First-principles data

At the WC level, a (110) slab of Cr2 Mn1 V1 [No. 216] (d_slab = 10.0 Å) (remark: doubtful: the run may have ended in a false, metastable or unconverged electronic or spin state) shows a vacuum work function of 4.68 eV.
According to LDA, Ge1 Sn1 Te3 [No. 46] has an elastic Debye temperature θ_D of 177.1 K.
At the r2SCAN+SOC level, a neutral nitrogen vacancy in Au1 N1 Ni1 Sr2 [No. 123] (30-site supercell, all Δμ = 0 relative to the elemental phases) shows a formation energy of 3.06 eV.
At the PET-MAD-S 1.6 (machine-learned potential) level, TiTaWRu [P4mm] shows a ΔH_f of -0.38 eV atom⁻¹.
At the HSE06 level, Ag1 Pt1 Y1 [No. 63] (remark: doubtful: it includes the strain energy of another functional's geometry) shows a ΔH_f of -0.91 eV atom⁻¹.
At the PBEsol level, Ho1 K1 S2 [No. 166] (remark: not the ground state) shows a lattice parameter a of 3.989 angstrom, a c-axis lattice parameter of 21.65 angstrom, a mass density of 4.478 g/cm3, a mean nearest-neighbour distance of 2.831 angstrom and a smallest interatomic separation of 2.722 angstrom. When it is measured, a = 4.01 Å (single crystal, single-crystal X-ray diffraction).
According to r2SCAN+rVV10, a neutral S-on-Ni antisite in FeCoNi4S8 [I-4m2] (28-atom cell, from the pure elements) has a formation energy of 3.14 eV.
At the MS2 level, a two-dimensional structure of Cl2 Hf1 S2 [No. 12] (2 monolayers) shows an EA of 4.36 eV.
At the HSE06 level, a neutral magnesium vacancy in Ga3 Mg2 Ru1 [No. 166] (24-site supercell, all Δμ = 0 relative to the elemental phases) (remark: doubtful: it includes the strain energy of another functional's geometry) shows a formation energy of 1.44 eV.
At the PBEsol level, silicon substituting for titanium in ilmenite-type NiTiO3 (substituted fraction x = 1/8) (remark: not the ground state) shows a substitution energy E_sub of 1.70 eV.
At the HSE06 level, a neutral selenium antisite on the molybdenum site (site 1 of 3) in Mo3 S6 Se2 Sn1 [No. 156] (36-site supercell, all Δμ = 0 relative to the elemental phases) (remark: doubtful: it includes the strain energy of another functional's geometry) shows a formation energy of 5.61 eV.
At the r2SCAN+rVV10 level, zirconium substituting for manganese in CrB-type MnB (substituted fraction x = 1/12) shows a density of states within about 0.4 eV of the Fermi energy of 0.374 states/eV per atom, a spin polarization around the Fermi energy of 10.55 %, a net magnetic moment of the simulation cell (spin only) of 22.78 μB and a maximum atom-resolved spin moment of 2.295 μB.
At the HSEsol level, a (001) slab of Cr1 Hf2 N3 [No. 71] (d_slab = 9.2 Å) shows a computed E_g of 0.00 eV.
According to r2SCAN, a (101) slab of Al1 Au1 S2 [No. 84] (d_slab = 8.3 Å) has an IP of 6.47 eV.
At the r2SCAN level, a neutral tantalum antisite on the lithium site in Li1 Na2 S4 Ta1 [No. 111] (32-site supercell, all Δμ = 0 relative to the elemental phases) shows a formation energy of 2.57 eV.
According to r2SCAN, lead substituting for aluminum in Al1 Cu1 Se2 [No. 160] (substituted fraction x = 1/7) has a lattice parameter a of 4.010 angstrom, a c-axis lattice parameter of 19.59 angstrom, a mean dopant-site bond length (CN = 4) of 2.936 angstrom and a ΔV/V (per-atom volumes) of 4.114 %.